Computed values

Crystal; Space group; Case; Theory; Remark; Average volume per atom [Å³/atom]; experimental value
KNaNb2O6; Pmm2; -; MACE-MPA-0 (machine-learned potential); -; 13.4; -
monoclinic C₅H₁₁NO₂; P2₁/c, monoclinic; -; HSE06+D3(BJ); -; 8.6; volume 8.79 Å³/atom (100 K, diffraction)
rhombohedral Mg1 Pb3 S4; R3̄m, rhombohedral; -; PBEsol; -; 23.6; -
monoclinic I4 In2 Sn1; C2/m, monoclinic; -; PBEsol; -; 42.8; -
hexagonal Cu1 In2 Ni1; P6̄m2, hexagonal; -; PET-OMat-S (machine-learned potential); -; 17.4; -
tetragonal Mo5 Ta1 W2; I4/mmm, tetragonal; -; PET-OMat-S (machine-learned potential); -; 16.1; -
triclinic As4 B2 Ga1 In1; P1, triclinic; +0.75% biaxial strain parallel to (001); PBEsol; -; 19.1; -
monoclinic C₂₆H₁₆Se₂; P2/c, monoclinic; -; SevenNet-0+D3(BJ) (machine-learned potential); doubtful: it relaxed to a cell whose proportions differ from the given one's by over 8%; 10.5; -